At the r²SCAN+U level, CsCrO2 (space group C2/m) shows an average volume per atom of 23 Å^3/atom. At the PBE0 level, beryllium sulfate (BeSO4) (space group Cc) shows an average volume per atom of 12 Å^3/atom. Experiment gives BeSO4 (I-4) a volume of 11.59 Å³/atom (diffraction). At the r²SCAN+D4 level, (PF3)(NH3) (space group Cm) shows an average volume per atom of 13 Å^3/atom. At the r2SCAN level, RbLiBeF4 (space group P31c) shows an average volume per atom of 14 Å^3/atom. At the r2SCAN level, Na3AuO2 (space group Ibam) shows an average volume per atom of 14 Å^3/atom. Experiment gives Na3AuO2 (P42/mnm) a volume of 17.97 Å³/atom (diffraction). At the r²SCAN+rVV10 level, Mg2ZnP2 (space group P2/m) shows an average volume per atom of 18 Å^3/atom. At the optB86b-vdW level, BaRhSi (space group Pnma) shows an average volume per atom of 26 Å^3/atom. According to r²SCAN+rVV10, K2CoO3 (space group C2/m) has an average volume per atom of 17 Å^3/atom. At the r2SCAN level, CaWO4 (space group P2/c) shows an average volume per atom of 13 Å^3/atom. In the lab, CaWO4 (I41/a) shows a volume of 13.02 Å³/atom (298 K, diffraction). At the r²SCAN+U level, Li7Mo8O16 (space group Cm) shows an average volume per atom of 11 Å^3/atom. At the r2SCAN level, La2Ni2I (space group Cmmm) shows an average volume per atom of 26 Å^3/atom. At the r2SCAN level, CuPt-ordered In0.5Ga0.5P shows an average volume per atom of 23 Å^3/atom.